Calculated properties

Crystal  Symmetry  Case  Method  Remark  Result  lab value
CrMnSe4  C2/m, monoclinic  -  optPBE-vdW  -  E_form -0.49 eV/atom  -
Zr5TaSi4  P4/m  -  mBEEF  -  reflectivity at 589 nm 49.47 %; real refractive index (589 nm) 3.264; k (589 nm) 2.767; real refractive index (193 nm) 2.161; k (193 nm) 2.429  -
Ga4SbAs3  Cm  +1.5% uniaxial strain along [001]  r2SCAN  -  energy relative to the unstrained structure 1.899 meV atom⁻¹; uniaxial stress (tension positive) 1.670 GPa  -
CuInSe2  R-3m, rhombohedral  -  PBEsol  -  a-axis lattice constant 3.829 Å; c-axis length 18.55 Å; density ρ 7.112 g/cm³; average nearest-neighbor distance ⟨d_NN⟩ 2.650 Å  CuInSe2 (I-42d): density = 5.65 g/cm³ (298 K)
Zn2HfSiO6  R3  -  SevenNet-0 (machine-learned potential)  -  atomic volume 10.5 A^3/atom  -
Rb3TaTe4  I-43m, cubic  -  HSE06  -  computed band gap E_g 2.09 eV  -
Mo2MnNi2Al10  Cm, monoclinic  -  PBE  -  largest atomic spin magnetic moment 2.930 μB  -
Sc4PtAg2Ga  R-3m, rhombohedral  -  r²SCAN+rVV10  -  density of electronic states g(E) within roughly 0.2 eV on either side of the Fermi level 0.683 states/eV per atom  -
FeCo5Li2  I4/mmm, tetragonal  -  PBEsol  -  total magnetic moment per atom 1.25 μB per atom  -
TiCoSi  Pnma, orthorhombic  under an applied pressure of 2 GPa  r2SCAN  -  a-axis lattice constant 6.076 Å; unit-cell edge length b 3.680 Å; c-axis length 6.802 Å; density ρ 5.891 g/cm³; average nearest-neighbor distance ⟨d_NN⟩ 2.372 Å; d_min(Si–first shell) 2.261 Å  TiCoSi (Pnma): a = 6.1 Å (powder, Guinier X-ray diffraction, on the paper's own axes)
BaTa2O6  C2/m  -  HSE06  -  E_form -3.10 eV/atom  -
chalcopyrite-type ZnSiP2  -  (001)-plane biaxial strain: -0.8%  HSE06  -  lattice strain Δd/d_0 of the (001) planes 0.742 %  -
TiHfCN  P4/mmm, tetragonal  -  r2SCAN  -  lowest optical phonon frequency at Γ (imaginary shown as negative) 224.7 cm^-1  -
CaSiN2  I-42d, tetragonal  -  MACE-MPA-0 (machine-learned potential)  -  bulk elastic modulus 134 GPa  -
NbMo2SiC4  P3m1, trigonal  P3m1 ordered phase, 40% dissimilar pairs  HSE06  doubtful: it includes the strain energy of another functional's geometry  relative energy vs. the P3m1 ordering with 20% heteroatomic pairs 23.09 meV atom⁻¹  -
C3H3IN2O3  P21/m, monoclinic  under an applied pressure of 1.5 GPa  rVV10  without LO-TO splitting  highest-frequency Γ mode without LO–TO splitting 3128 cm^-1  -